ilmenite-type magnesium metagermanate by TASK -> calculated widest gap near the Fermi level 6.039 eV, calculated gap between filled and empty levels 6.039 eV; vs observed: MgGeO3 (Pbca): optical gap 5.68 eV (polycrystal, 295 K, diffuse reflectance)
Mn2NbGe (Ama2, #40) by PET-OMat-S (machine-learned potential) -> volume 13.8 Å³ per atom
Cs2Ga2As2O (C2/m, #12), (110) surface, slab thickness = 11.4 Å by HSE -> surface energy 0.30 J/m²
Sb2TeSe4 (C2/m) by rev-vdW-DF2 -> density 5.115 g/cm³, β of the conventional cell 101.6 °, mean distance from Te to its 2 nearest neighbours 2.841 Å
TiTaNbRh (P4mm, #99), substitutional Au on the Rh site, doped with 25% gold by GGA-PBEsol -> density of states within about 0.4 eV of the Fermi level 0.839 states/eV per atom
MnSn4 (Fmmm, #69), neutral Mn self-interstitial, 30-atom simulation cell by HSE -> density of states within about 0.4 eV of the Fermi level 0.364 states/eV per atom, spin polarisation near the Fermi level -2.67 %, net spin moment of the cell 3.791 μB, largest spin moment on one atom 3.987 μB
PtSe4 (P2_1/c, #14) by rVV10 -> volume 23.7 Å³ per atom
Co5Ag3 (Imm2, #44), (100) surface, slab thickness = 3.9 Å by r²SCAN -> work function 4.09 eV